compound; symmetry; system; theory; mean atomic volume [Å³/atom]; observed
La2FeAlO6; R-3, #148; +1% biaxial strain in the (0001) plane; GGA-PBEsol; 10.9; -
Co3Ir; Pmm2, #25; -; GGA-PBEsol; 11.5; -
Bi2Se3; Pnma, #62; -; GFN1-xTB (tight binding); 25.1; volume = 28.11 Å³/atom (diffraction)
Ga3AlN3As; R3m, #160; -; GGA-PBEsol; 13.4; -